Computed values

Within PBEsol, CuIn3P2S2 (space group P-4m2) is found to have a minimum optical phonon frequency ω_min at the Γ point (imaginary modes negative) of 52.39 cm⁻¹.
Within PBEsol, BVO4 (space group #82) is found to have a volume per atom of 15 A^3/atom.
NiCoY2Se6 (space group #148) was studied in HSE06, where its near-Fermi-level density of states (DOS, window half-width ≈ 0.4 eV) equals 0.343 states/eV per atom and its maximum phonon frequency at Γ (simulation cell) equals 239.8 cm⁻¹.
Within LAK, AuSb (space group #225) is found to have a near-Fermi-level density of states (DOS, window half-width ≈ 0.2 eV) of 0.508 states/eV per atom and a mean Fermi velocity ⟨v_F⟩ of 12.58 10⁵ m/s.
Within PBEsol+D3, monoclinic copper germanium sulphide (+0.75% biaxial strain in the (001) plane) (remark: doubtful: the gap is so narrow that the bands may be crossed or inverted) is found to have a calculated energy band gap of 0.1 eV. In the lab, unstrained Cu2GeS3 (Cc) shows a band gap of 1.65 eV (powder, 295 K, quantum-efficiency edge).
Within SG4, Sn2Sr (space group #164) is found to have an enthalpy of formation of -0.6 eV atom⁻¹.
Within PBEsol, CdNbPt2 (space group P4/mmm) is found to have a near-Fermi-level density of states (DOS, window half-width ≈ 0.2 eV) of 0.405 states/eV per atom and a mean Fermi velocity ⟨v_F⟩ of 6.282 10⁵ m/s.
TiLa2MgO6 (space group #148) was studied in LDA+U, where its calculated energy band gap equals 3.6 eV.
Within PBEsol, In4AlN5 (space group R3m) (-4.5% uniaxial strain along [1-100]) (remark: without LO-TO splitting) is found to have a highest optical phonon frequency at Γ of 745 cm⁻¹.
Within r2SCAN, TaScB2 (space group #38) is found to have a volume per atom of 12 A^3/atom.
RuFe3Sc4 (space group #229) was studied in r2SCAN, where its calculated energy band gap equals 0.0 eV.
ZnNiCo2N (space group #123) was studied in r²SCAN+SOC, where its near-Fermi-level density of states (DOS, window half-width ≈ 0.2 eV) equals 0.446 states/eV per atom, its maximum site-projected spin moment equals 1.419 μB and its max. abs. orbital moment on a single atom equals 0.019 μB.
Within LDA, Li4NCl (space group R-3m) (-0.5% biaxial strain in the (0001) plane) is found to have an electron effective mass m* of 0.41 m0.
Within r2SCAN, Hg4SSeTe2 (space group #38) is found to have an enthalpy of formation of -0.2 eV atom⁻¹.
Within optB88-vdW, Hg3MgS2Te2 (space group #160) (+2% biaxial strain in the (0001) plane) is found to have a minimum optical phonon frequency ω_min at the Γ point (imaginary modes negative) of 15.18 cm⁻¹.
strontium fluorotitanate (space group #225) was studied in r2SCAN, where its volume per atom equals 20 A^3/atom.